Calculated properties

## In2GaN3 (Cc), neutral N vacancy (site 2 of 3), 36-atom cell
HSE06 hybrid DFT results
calculated largest energy gap near the Fermi level: 1.980 eV
calculated electronic gap between occupied and empty levels: 0.000 eV

## orthorhombic Na$_2$AuCoO$_4$(010) surface (Amm2), film 3.6 angstroms in thickness
r2SCAN meta-GGA results
remark: not the ground state
electron affinity χ: 3.1 eV

## monoclinic Co$_3$Ag$_2$Al (C2/m)
SevenNet-0 (machine-learned potential) results
formation enthalpy: 0.1 eV per atom

## tetragonal CeSbTe(001) surface (P4/nmm), film 9.0 angstroms in thickness
r2SCAN meta-GGA results
magnetization M: 0.3 μB/atom

## Lu2FeS4 (Fd-3m)
TM results
density of states within about 0.4 eV of the Fermi energy: 0.391 states/eV per atom
spin polarization ratio near the Fermi energy: -98.33 %
largest local magnetic moment (spin contribution): 3.312 μB

## FeAsSe (P21/c), (100) surface, 10.7 Å film
HSE06 hybrid DFT results
calculated minimum direct band gap: 1.105 eV
measured: bulk FeAsSe (P21/c): band gap 0.6 eV (Arrhenius slope of resistivity)

## monoclinic Nb$_2$Mo$_2$C$_3$ (C2/m), niobium-site scandium, substitution level 1/8
r2SCAN meta-GGA results
unit cell dimension a: 10.43 Å
b: 3.120 Å
cell length c: 5.380 Å
mean dopant-site bond length (CN = 5): 2.269 Å
relative change in mean atomic volume: 0.504 %

## tetragonal SrZr$_2$Pt$_2$ (I4/mmm), neutral platinum monovacancy, periodic cell with 25 atoms
r2SCAN meta-GGA results
density of states within about 0.4 eV of the Fermi energy: 0.674 states/eV per atom